Calculated properties

| Crystal | Symmetry | System | Method | Remark | Result | measured |
|---|---|---|---|---|---|---|
| 211 MAX phase V2AlC | - | - | r²SCANh | - | effective isotropic shear modulus μ 140 GPa; orientation-averaged Young's modulus 339 GPa; isotropic Poisson ratio ν 0.210; stiffness matrix element C11 366 GPa; stiffness matrix element C12 97.1 GPa; stiffness matrix element C13 120 GPa | shear modulus 116 GPa (polycrystal, ultrasonic speeds of sound), Young's modulus 277 GPa (polycrystal, sound velocity), Poisson's ratio 0.2 (211 MAX phase) |
| rock-salt SrO | Fm-3m | - | revPBE | - | transverse optical phonon frequency at the Γ point 177 cm-1 | zone-centre TO phonon 227 cm⁻¹ |
| chalcopyrite CuGaSe2 | - | - | GGA-PBE | - | effective isotropic shear modulus μ 28.8 GPa; orientation-averaged Young's modulus 74.5 GPa; isotropic Poisson ratio ν 0.294; stiffness matrix element C11 84.4 GPa; stiffness matrix element C12 48.0 GPa; stiffness matrix element C13 48.1 GPa | - |
| KBH4 | P42/nmc | - | BEEF-vdW, with its ensemble's spread | - | formation enthalpy -0.4 eV/atom | KBH4 (crystalline, Fm-3m): formation enthalpy -228.8 kJ/mol (powder, 298.15 K) |
| rhombohedral NaInSe2 | R-3m, #166 | on the r2SCAN structure | G₀W₀@r²SCAN, plus r²SCAN's shift by spin-orbit coupling | - | calculated band gap 2.2 eV | - |
| defect chalcopyrite HgIn2Se4 | - | - | DFT-LDA | - | lattice parameter a 5.757 Å; length of lattice vector c 11.413 Å | a = 5.77 Å (tetragonal) |
| tetragonal BiOI | P4/nmm | - | B3LYP | it relaxed far from the starting structure; the highest polar mode's | transverse optical phonon frequency at the Γ point 474 cm-1 | - |
| hexagonal V2GeC | P63/mmc, #194 | - | vdW-DF-cx | - | stiffness matrix element C33 299 GPa; stiffness matrix element C44 163 GPa; stiffness matrix element C66 86.1 GPa | - |
| rhombohedral BiFeO3 | R3c | - | HSE | - | formation enthalpy -1.4 eV/atom | - |
| rhombohedral K2Mg(CO3)2 | R-3m, #166 | - | HSEsol | - | calculated min. direct gap 6.19 eV | - |
| Cs2HgSn3S8 | P212121 | - | PBE+D3 | - | formation enthalpy -0.6 eV/atom | - |
| Ni3Ti-type TiPd3 | - | - | vdW-DF2 | - | average volume per atom 16 Å³/atom | TiPd3 (Pm-3m): volume 13.94 Å³/atom (diffraction) |
| rhombohedral CsGeBr3 | R3m | - | r²SCAN+rVV10 | - | average volume per atom 35 Å³/atom | - |
| Cs2CuCl4 | Pnma | - | revTPSS | - | formation enthalpy -1.4 eV/atom | - |
| L21 Ni2TaAl | - | - | BEEF-vdW | - | formation enthalpy -0.5 eV/atom | - |
| A15 V3Ir | - | - | HSE | - | lattice parameter a 4.730 Å | a = 4.79 Å (A15) |
| cubic Sn2Ta2O7 | Fd-3m, #227 | - | MS2 | - | average volume per atom 14 Å³/atom | volume 13.04 Å³/atom (diffraction) |
| EuBiW2O9 | Pnma | - | r²SCAN | - | average volume per atom 14 Å³/atom | volume 13.99 Å³/atom (293 K, diffraction) |
| TiN | - | - | HSE06+D3 | - | K_0 338 GPa | bulk modulus 325 GPa (cubic) |
| orthorhombic YF3 | Pnma, #62 | - | PBE+D3 | - | lattice parameter a 6.292 Å; lattice constant b 6.906 Å; length of lattice vector c 4.532 Å | a = 6.367, b = 6.858, c = 4.393 Å (orthorhombic beta-YF3 type, 293 K, Pnma setting, X-ray diffraction, on the paper's own axes) |
| NaCl | - | - | vdW-DF-cx | - | transverse optical phonon frequency at the Γ point 170 cm-1 | zone-centre TO phonon 165 cm⁻¹ (table mostly at 300 K) |
| scheelite-type SrMoO4 | I41/a | on the r2SCAN structure | G₀W₀@HSE06 | - | calculated band gap 6.6 eV | - |
| Bi4Ge3O12 | I-43d | - | DFT-LDA | - | stiffness matrix element C33 133 GPa; stiffness matrix element C44 43.9 GPa; stiffness matrix element C66 43.9 GPa | C44 43.6 GPa (single crystal, 298 K) |
| orthorhombic PbBr2 | - | - | HSE | - | formation enthalpy -1.0 eV/atom | formation enthalpy -278.7 kJ/mol (standard enthalpy quoted from a thermochemical table) |